Computed values

Q: What does AM05 give for Na₂CdGe₂Se₆ (#9)?
A: The mean atomic volume is 28.3 Å³/atom.
Experimentally, Na2CdGe2Se6 (Cc) has a volume of 27.11 Å³/atom (296 K, diffraction).

Task: estimate the r2SCAN+D4 result for ordered GaSn₀.₅Ge₀.₅S₃ (#43).
Answer: E_form -0.60 eV per atom

Q: What does BEEF-vdW give for rutile MnF2 (P42/mnm)?
A: The a-axis lattice constant is 4.990 angstrom and the unit cell dimension c is 3.355 angstrom.
When MnF2 (P42/mnm) is measured, a = 4.873, c = 3.31 Å (rutile).

Task: estimate the optB88-vdW result for ordered In₀.₅Al₀.₅P (#122).
Answer: E_form -0.49 eV per atom